First-principles data

| Formula | Space group | System | Method | Remark | Result | lab value |
|---|---|---|---|---|---|---|
| Al2C | P-3m1 | - | HSE | - | DOS near E_F (about ±0.4 eV) 0.120 states/eV per atom | - |
| ZrSnO4 | I-4m2 | (100) surface plane, 5.9 Å film | HISS+SOC | - | theoretical VBM–CBM gap 5.0 eV | - |
| YRuSi | P4/nmm | Pd on the Ru site, 1 in 8 | HSE | - | DOS near E_F (about ±0.4 eV) 0.427 states/eV per atom | - |
| yttrium orthoaluminate | Pnma | Ir on the Al site, 1 in 8 | DD-PBE0 | - | theoretical widest gap in the density of states around E_F 5.923 eV; theoretical occupied-unoccupied gap 5.923 eV | - |
| V4MoPt5 | P4/mmm | (110) surface plane, 3.8 Å film | HSE | - | theoretical VBM–CBM gap 0.0 eV | - |
| LaCuO3 | R-3c | F substituting for O, 1 in 24 | LDA | - | DOS near E_F (about ±0.4 eV) 0.261 states/eV per atom | - |
| ditungsten nitride | P6_3/mmc | - | HSE | - | DOS near E_F (about ±0.4 eV) 0.397 states/eV per atom | - |
| hexagonal β-CuCNS | - | I on the S site, 1 in 8 | DD-RSH-CAM | doubtful | theoretical widest gap in the density of states around E_F 2.522 eV | undoped CuCNS (P63mc): band gap 3.6 eV |